Crystal; Space group; System; Functional; Volume [Å³ per atom]; experiment
BeCl2; R3m; -; r2SCAN+rVV10; 19.3; BeCl2 (Ibam): volume = 22.58 Å³/atom (diffraction)
Mg2NiB6; Pbam; -; DFT-r2SCAN; 8.9; -
(NO2)8(PBrF5)(PF6)7; Cm; no spin; HSE06+D3; 13.1; -
CuNiVO4; Imma; -; r2SCAN+rVV10; 10.1; -